DFT results

(1 0 0) Be3 O4 Zn1 surface (I-42m, tetragonal), film thickness 6.0 Å / DFT-PBEsol / specific surface energy 3.14 J/m2
(0 0 1) Pb1 Sr2 surface (Pnma, orthorhombic), film thickness 15.1 Å / HISS+SOC (remark: doubtful: the gap is so narrow that the bands may be crossed or inverted) / calculated band gap 0.06 eV
(0 1 0) Al1 O4 W1 surface (P21/c, monoclinic), film thickness 9.0 Å / DFT-PBEsol / calculated band gap 0.00 eV
NiB (I41/amd), (110) surface, 4.1 Å film / DFT-HSE06 / electronic density of states near the Fermi level (within about 0.2 eV) 0.217 states/eV per atom
(1 1 0) Cu4 Ni1 Pt5 surface (P4/mmm, tetragonal), film thickness 7.7 Å / MACE-MPA-0 (machine-learned potential) / specific surface energy 1.75 J/m2
Bi1 Pd6 Zr1 (P4/mmm, tetragonal), neutral antisite Pd on the Bi sublattice (Pd(Bi)), 32-site supercell / HISS / electronic density of states near the Fermi level (within about 0.4 eV) 0.255 states/eV per atom
Bi2 Ca1 Sc1 (R-3m, rhombohedral) / WC / electronic density of states near the Fermi level (within about 0.2 eV) 0.515 states/eV per atom / avg. Fermi velocity vF 4.439 10⁵ m/s
Sc3Hf2NbN6 (C2/m), (010) surface, 14.1 Å film / DFT-PBEsol / work function 2.89 eV
Ca2Ni (Cmcm), (001) surface, 6.0 Å film / HISS (remark: doubtful: it includes the strain energy of another functional's geometry) / specific surface energy 0.52 J/m2
Rb2KCu3AsP (R3m) / MS1 / electron effective mass 0.51 m0
Ca1 Cu1 O2 (P4/mmm, tetragonal), N-for-O substitution (N(O)), 1/16 substitution / r2SCAN+D4 / substitutional energy 4.61 eV
Cs1 H3 Na2 (Immm, orthorhombic), Ca-for-Na substitution (Ca(Na)), 1/18 substitution / DFT-HSE06 / calculated maximum gap around the Fermi energy 3.354 eV / total magnetization of the cell 1 μB / largest local spin magnetic moment μ_spin 0.077 μB
SeS3 (P1) / TASK (remark: doubtful) / electron effective mass 1.20 m0
Ba1 Ca3 Se4 (P63/mmc, hexagonal), neutral Se vacancy (V(Se)) (next to 3 Ba and 3 Ca), 48-atom supercell, elemental reference states / DFT-HSE06 (remark: doubtful: it includes the strain energy of another functional's geometry) / formation energy 4.87 eV
(1 1 0) Mn8 Si1 surface (I4/mmm, tetragonal), film thickness 5.2 Å / DFT-PBEsol (remark: doubtful) / mean nearest-neighbor separation 2.397 Å / film thickness measured between the outermost atomic centers 3.539 Å / shortest nearest-neighbor distance 2.355 Å
Bi2 Ca1 Cu2 O4 Se2 (I4/mmm, tetragonal) / DFT (LDA) / electronic density of states near the Fermi level (within about 0.4 eV) 0.529 states/eV per atom
As2 Sc3 Se1 (Immm, orthorhombic) / rMS-RPBEl (remark: doubtful: it includes the strain energy of another functional's geometry) / heat of formation -1.52 eV/atom
LaYGa2Al2 (P-3m1) / DFT-PBEsol / average volume per atom 22.2 Å³/atom
Ga1 Mg2 (P-62m, hexagonal) / DFT-r2SCAN / unit-cell parameter a 7.762 Å / unit-cell parameter c 3.392 Å
Ca2 Ge3 Pd4 Si1 (C222, orthorhombic) / HISS / electronic density of states near the Fermi level (within about 0.4 eV) 0.336 states/eV per atom
Sn2Se3 (Pnma) / DFT-r2SCAN / average volume per atom 28.2 Å³/atom
Mg1 Zr3 (P4/mmm, tetragonal), neutral Zr vacancy (V(Zr)) (next to 4 Mg and 8 Zr), 36-site supercell / DFT-r2SCAN / electronic density of states near the Fermi level (within about 0.4 eV) 0.940 states/eV per atom
Mn (Fm-3m) / DFT-HSE06 / electronic density of states near the Fermi level (within about 0.4 eV) 0.679 states/eV per atom
magnesium telluride (R-3m, rhombohedral), two-dimensional (2D) nanosheet, layer count 1 / HSE06+D3 / calculated minimum direct band gap 3.857 eV [measured: bulk MgTe (F-43m): band gap = 3.67 eV (2 K)]
MgSeO4 (I-4), (100) surface, 13.5 Å film / N12-SX / electron affinity 4.39 eV
Cu2 Ni1 Te4 Zn1 (I-42m, tetragonal), Bi-for-Te substitution (Bi(Te)), 1/16 substitution / MS0 (remark: doubtful: it includes the strain energy of another functional's geometry) / substitutional energy 0.97 eV
Li2 Se2 Sr1 (P-3m1, trigonal), neutral Sr self-interstitial (Sr(i)), 30-site supercell / WC (remark: doubtful) / total magnetization of the cell 0.000 μB
(1 0 0) Cu1 In1 Sn1 surface (P4/nmm, tetragonal), film thickness 11.2 Å / N12 / work function 3.92 eV
Ta3 W8 Zr1 (P3m1, trigonal) / DFT-HSE06 / calculated band gap 0.00 eV
I2 S2 Ti1, Cl-for-S substitution (Cl(S)) (site 1 of 2) in a sheet, 1/12 substitution / DFT-r2SCAN (remark: doubtful) / electron affinity 5.22 eV
(1 1 0) strontium carbonate surface (Ama2, orthorhombic), film thickness 10.7 Å / DFT-r2SCAN / calculated minimum direct band gap 5.022 eV
CaF2-type nickel disilicide, Re-for-Si substitution (Re(Si)), 1/32 substitution / DFT-r2SCAN / electronic density of states near the Fermi level (within about 0.4 eV) 0.303 states/eV per atom